Calculated properties

Q: What does PBE+D3(BJ) give for Hf3V2Se10 [P-3m1]?
A: The net spin moment is 0.15 μB per atom.

Q: What does LAK give for VNiSi (vanadium nickel silicide) [F-43m, cubic] (at the lattice parameters of TaNiSi)?
A: The net spin moment is 0.33 μB per atom.

Task: estimate the GGA-PBEsol result for BaFe2HfO6 (barium iron hafnium oxide) [R3, rhombohedral] (biaxially strained by -1.2% in the (0001) plane).
Answer: net spin moment 0.00 μB per atom

When InMnNi2 (Fm-3m) is measured, the saturation moment per atom is 1.1 μB.
Q: What does WC give for Heusler InMnNi2?
A: The net spin moment is 1.03 μB per atom.

Q: What does DFT-LDA give for TiNbVN3 (titanium niobium vanadium nitride) [Imm2, orthorhombic]?
A: The net spin moment is 0.00 μB per atom.

Task: estimate the HSE result for orthorhombic CrYO3 (alternating spin-up and spin-down (110) planes).
Answer: net spin moment 0.00 μB per atom

Q: What does GGA-PBE give for CeMgBiSb (cerium magnesium bismuth antimonide) [P4/nmm, tetragonal]?
A: The net spin moment is 0.36 μB per atom.

In experiments on CrTe1.6 (alloy, C2/m) at ambient pressure, the saturation moment per atom is 0.9231 μB (saturation magnetization).
Q: What does DFT-LDA give for Cr5Te8 (chromium telluride) [P-3m1, trigonal] (external pressure of 2 GPa)?
A: The net spin moment is 1.09 μB per atom.

Task: estimate the GGA-PBE result for RbYCuN2 (rubidium yttrium copper nitride) [P-4m2, tetragonal].
Answer: net spin moment 0.18 μB per atom

Task: estimate the RPBE result for CuFe5Se6 (copper iron selenide) [P-3m1, trigonal].
Answer: net spin moment 0.42 μB per atom

Task: estimate the rev-vdW-DF2 result for NaNiVO4 (sodium nickel vanadium oxide) [Cmcm, orthorhombic].
Answer: net spin moment 0.28 μB per atom

Q: What does revTPSS give for CoFe3B4 (cobalt iron boride) [Pm, monoclinic]?
A: The net spin moment is 0.45 μB per atom.

Task: estimate the HSE result for La2RuAlO6 [P4/mmm].
Answer: net spin moment 0.10 μB per atom

In experiments on unstrained FeSi (phase not stated), the saturation moment per atom is 0.1 μB (5 K, disordered alloy, per Fe atom, magnetisation measurements).
Q: What does GGA-PBEsol give for FeSi (iron silicide) [P213, cubic] (at the lattice parameters of RuSi)?
A: The net spin moment is 0.51 μB per atom.

Task: estimate the GGA-PBEsol result for γ′-Co4N (shear strain of +3.38% between the [001] and [110] directions).
Answer: net spin moment 1.26 μB per atom

Q: What does GGA-PBEsol give for CdNiCl4 (cadmium nickel chloride) [I-4, tetragonal]?
A: The net spin moment is 0.33 μB per atom.